{"formula": "InGaAlAs₃", "sg": "C222₁", "xc": "HSE06", "calculated Eg (direct) [eV]": 1.385, "orientationally averaged effective hole mass (harmonic average) [m_e]": 0.167}
{"formula": "BaIrF₆", "sg": "R3̄m", "case": "+0.75% (112̄0) biaxial strain", "xc": "GGA-PBEsol", "remark": "without LO-TO splitting", "highest phonon wavenumber at q = 0 (without LO–TO splitting) [cm-1]": 609}
{"formula": "BaSrBiI", "sg": "R3m", "xc": "LDA", "formation enthalpy [eV/atom]": -1.5}
{"formula": "SrCaTi₂SnO₈", "sg": "Cm", "xc": "Hartree-Fock", "remark": "doubtful: the cell and its end members may not have kept one structure", "E_mix (ref. Ca₂Ti₂SnO₈ and Sr₂Ti₂SnO₈, both C2/m) [meV atom⁻¹]": 7.478}
{"formula": "Li₂CdSnTeSe₃", "sg": "Cm", "xc": "TASK", "remark": "doubtful", "orientationally averaged effective hole mass (harmonic average) [m_e]": 0.605}
{"formula": "MoAs2", "sg": "P-6m2", "xc": "GGA-PBEsol", "V/N [Å^3/atom]": 19, "measured": "MoAs2 (C2): volume 16.77 Å³/atom (diffraction)"}
{"formula": "YZn2SbO6", "sg": "R3", "xc": "r2SCAN+D3(BJ)", "lowest zone-center optical phonon frequency (negative if imaginary) [cm-1]": 95.15, "relative permittivity εr (electronic contribution, averaged over directions)": 4.034, "long-wavelength refractive index n∞ averaged over polarisation directions": 2.009, "birefringence n∥ − n⊥ relative to the optic axis": -0.037}
{"formula": "LaSeCl", "sg": "F4̄3m", "xc": "PBEsol+SOC", "remark": "doubtful", "electron band mass [m_e]": 3.31}
{"formula": "Pb₃O₄", "sg": "Pbam", "case": "-0.75% (100) biaxial strain", "xc": "mBJ", "calculated electronic band gap [eV]": 1.8, "measured": "Pb3O4 (P42/mbc): band gap 2.1 eV (n-type)"}
{"formula": "ordered Al₀.₅Ga₁.₅Se₃", "sg": "Cm", "xc": "GGA-PBEsol", "orientationally averaged effective hole mass (harmonic average) [m_e]": 0.418, "isotropic shear modulus μ (Hill approximation) [GPa]": 14.68, "E_VRH [GPa]": 36.90, "maximum zone-centre vibrational frequency of the computational cell [cm-1]": 410.3, "E_mix (ref. Ga₂Se₃ and Al₂Se₃, both I41md) [meV atom⁻¹]": 1.376, "Poisson's ratio νH in the Hill approximation": 0.257}
{"formula": "KPSSe₂", "sg": "Immm", "xc": "GGA-PBEsol", "remark": "doubtful", "electron band mass [m_e]": 0.51}
{"formula": "Zn6S3TeSe2", "sg": "C2", "xc": "PET-OMat-S (machine-learned potential)", "bulk modulus B [GPa]": 58}
{"formula": "Mg3Cu2", "sg": "P-3m1", "xc": "r²SCAN", "formation enthalpy [eV/atom]": 0.0}
{"formula": "ordered Al₁.₅Ga₀.₅NAs", "sg": "Cmm2", "xc": "PET-OMat-S (machine-learned potential)", "formation enthalpy [eV/atom]": -0.5}
{"formula": "ZrNbMoN₃", "sg": "P6₃22", "xc": "r²SCAN", "V/N [Å^3/atom]": 11}
{"formula": "K₂SnSeTe", "sg": "P2₁/m", "xc": "r2SCAN+rVV10", "V/N [Å^3/atom]": 38}